Calculated properties

ordered HfSn0.5Ge0.5O4 (I-4m2, #119) by r2SCAN → volume 12.2 Å³/atom
1T-TaS2 by rev-vdW-DF2 → volume 19.1 Å³/atom [experiment: TaS2 (Fmm2): volume 35.06 Å³/atom (diffraction)]
La2SiO5 (C2/c, #15), ε_biax = +3% in the (001) plane, all other strains zero by r2SCAN (remark: without LO-TO splitting) → highest zone-center phonon 903 cm-1
Zn2NiO3 (P-3m1, #164) by PBEsol → formation energy -1.12 eV/atom
La2OS2 (P4/nmm, #129) by r2SCAN+D3(BJ) → electron effective mass 0.46 m_e
ordered Li0.5Na0.5PbCl3 (R3, #146) by PBEsol → onset of strong absorption (10 per μm) 3.978 eV, reflectance at 589 nm 13.65 %, refractive index at 589 nm 2.172, extinction coefficient at 589 nm 0.000, refractive index at 193 nm 1.514, extinction coefficient at 193 nm 1.198
Y8Te3 (C2/m, #12) by r2SCAN → shortest distance from Y to its first shell of neighbours 3.113 Å, longest distance from Y to its first shell of neighbours 4.180 Å
ZrMn6Ge6 (P6/mmm, #191), ferromagnetic alignment by WC → volume 13.9 Å³/atom [experiment: ZrMn6Ge6 (P6/mmm): volume 14.27 Å³/atom (diffraction)]
Pt2NiAg3 (C2/m, #12) by vdW-DF3-opt1 → density of states within about 0.2 eV of the Fermi level 0.625 states/eV per atom
RePd6Au2 (C2/m) by TPSS → reflectance at 589 nm 68.90 %, refractive index at 589 nm 2.833, extinction coefficient at 589 nm 4.663, refractive index at 193 nm 1.101, extinction coefficient at 193 nm 1.632
Ba3Si2Ge2 (Immm) by HSE06 (remark: without LO-TO splitting) → highest zone-center phonon 392 cm-1
Sc3UCo6Ge2 (P3m1, #156), +3% (0001) biaxial strain by r2SCAN+SOC → density of states within about 0.4 eV of the Fermi level 0.925 states/eV per atom, energy relative to the unstrained cell 20.73 meV/atom, mean in-plane stress, positive in tension 7.466 GPa
Gd2S2Te (P-3m1) by PBEsol → largest spin moment on one atom 6.770 μB
Mn5Ni (P-62m) by optB88-vdW → formation energy -0.04 eV/atom
Cs3H2F (Cmcm) by HSE06 → energy relative to the I4/mmm order -0.823 meV/atom
ordered Cd0.2Hg0.4Zn0.4Se (R3m, #160), R3m chemical order, 25% hetero-pairs by Stillinger-Weber (force field) → volume 25.7 Å³/atom